DFT results

At the DFT (PBEsol) level, ordered InP0.4As0.4Sb0.2 (Cm) (remark: without LO-TO splitting) shows a top zone-centre optical mode of 309 cm^-1.

At the r2SCAN meta-GGA level, ordered Mg0.5Cd0.5S0.5Se0.5 (R3m) shows an average volume per atom of 25.7 A^3/atom.

At the r2SCAN meta-GGA level, Nb3Ru (Fm-3m) shows an average volume per atom of 16.6 A^3/atom.

At the DFT (PBEsol) level, ScZrN2 (R-3m) shows an average volume per atom of 11.5 A^3/atom.

According to PET-MAD-S 1.6 (machine-learned potential), CaZn3Au4 (P4/mmm) has a bulk modulus K of 88 GPa.

At the PET-OMAD-S (machine-learned potential) level, ordered Cd0.25Mg0.75O (R-3m) shows an average volume per atom of 10.3 A^3/atom.

According to HISS, Z-phase TaCrN (P4/nmm) (+1% biaxial strain in the (100) plane) has a density of states within about 0.2 eV of the Fermi energy of 0.267 states/eV per atom, a strain energy of 4.449 meV/atom and a mean in-plane normal stress in the tension-positive convention of 6.518 GPa.

According to r2SCAN meta-GGA, Y4Se3STe2 (C2) has a formation energy of -2.08 eV/atom.

According to DFT (PBEsol), γ-TeO2 (P212121) (-1.2% uniaxial strain along [100]) has an average volume per atom of 15.0 A^3/atom. In the lab, unstrained TeO2 (P212121) shows a volume of 15.23 Å³/atom (diffraction).

According to HSE06+D3, BF2 (P21/c) (at 1 GPa) has an average volume per atom of 12.6 A^3/atom. In experiments on BF2 (P21/c) at ambient pressure, the volume is 14.07 Å³/atom (diffraction).

At the CHGNet 0.3.0 (machine-learned potential) level, ordered Sn0.25Si0.75 (Imm2) (+1.6% uniaxial strain along [001]) (remark: without LO-TO splitting) shows a top zone-centre optical mode of 361 cm^-1.

At the PET-OMat-S (machine-learned potential) level, NbCo2Zn (Fm-3m) (+2.4% biaxial strain in the (001) plane, other dimensions held) (remark: without LO-TO splitting) shows a top zone-centre optical mode of 200 cm^-1.

According to PET-OMAD-S (machine-learned potential), SiO2 (P2_1) has an average volume per atom of 15.3 A^3/atom. In experiments on SiO2 (P3221), the volume is 13.03 Å³/atom (diffraction).

At the PET-OMAD-S (machine-learned potential) level, Al2Ga2P2BiSb (Pmm2) shows a modulus of rigidity (Hill average) of 28.37 GPa, a Hill-averaged Young's modulus of 73.45 GPa, a ν (Hill average) of 0.294, a longitudinal sound speed in the polycrystalline material of 4.456 km/s, an isotropic aggregate V_S of 2.405 km/s and a θ_D from elastic constants of 274.1 K.

At the PET-MAD-S 1.6 (machine-learned potential) level, CaAg2InS4 (I-42m) (remark: without LO-TO splitting) shows a top zone-centre optical mode of 317 cm^-1.

According to r2SCAN0, wurtzite CdSe (P63mc) (-1.5% biaxial strain in the (0001) plane) has a computed energy band gap of 2.59 eV. Measurements on unstrained CdSe (hexagonal, P63mc) find a band gap of 1.7 eV.

According to GW (G0W0@HSE06), Rb2PdC2 (P-3m1) (on the lattice of K2PdC2) has a computed energy band gap of 3.01 eV. When Rb2PdC2 (P-3m1) is measured, the optical gap is 2.77 eV (at the absorption edge's inflection point, at an unstated temperature, by diffuse reflectance, on a powder).

According to sX-LDA, GeInF5 (C2/c) has a computed energy band gap of 4.36 eV.

At the DFT (PBEsol) level, YLaAl2O6 (R-3) shows a static dielectric constant of 15.7.

At the MN15-L level, LaAlTe2 (Pm) shows a hole effective mass m_h* harmonically averaged over directions of 0.170 mₑ.

At the PET-MAD-S 1.6 (machine-learned potential) level, RaIn2H6 (R3m) shows a lowest zone-centre optic mode frequency (negative when imaginary) of -340.3 cm^-1.

At the r2SCAN meta-GGA level, B3 BeSe (at 20 GPa) shows a computed energy band gap of 2.68 eV. Experiment gives BeSe (adamantine, F-43m) at ambient pressure a band gap of 4.3 eV (300 K).

According to SG4, ordered MgSi0.5Ge0.5As2 (I-4) has a computed energy band gap of 1.05 eV.

At the PET-OMAD-S (machine-learned potential) level, ZnO (P4_2/mnm) (+0.8% uniaxial strain along [001]) shows a strain energy of 0.289 meV/atom and a longitudinal stress in uniaxial tension (+) or compression (−) of 0.960 GPa.